According to DFT (PBEsol), bcc Ti has an atomic volume of 16.4 A^3/atom. Experimentally, it has a volume of 17.68 Å³/atom (298 K, diffraction). At the optB86b-vdW level, Pb (Fm-3m) shows an atomic volume of 30.9 A^3/atom. Measurements on it find a volume of 30.32 Å³/atom (diffraction). At the MACE-MPA-0 (machine-learned potential) level, 2H delafossite CuGaO2 shows an atomic volume of 11.5 A^3/atom. Measurements on CuGaO2 (R-3m) find a volume of 11.32 Å³/atom (diffraction). At the SevenNet-l3i5 (machine-learned potential) level, Cs2LiAlH6 (Fm-3m) shows an atomic volume of 15.2 A^3/atom. At the PET-OMat-S (machine-learned potential) level, CLYC (Cs2LiYCl6) (-0.8% axial strain in the [001] direction) shows an atomic volume of 29.9 A^3/atom. As measured, unstrained Cs2LiYCl6 (Fm-3m) has a volume of 28.82 Å³/atom (diffraction). At the DFT (PBE) level, cubic NaLaHfNbO6 (F-43m) shows an atomic volume of 13.4 A^3/atom. According to DFT (PBEsol), Pb3Sn2S7 (I4/mmm) has an atomic volume of 24.1 A^3/atom. At the SevenNet-0 (machine-learned potential) level, monoclinic ordered Hf0.25Zr0.25Ti0.5O2 (Pm) shows an atomic volume of 11.2 A^3/atom.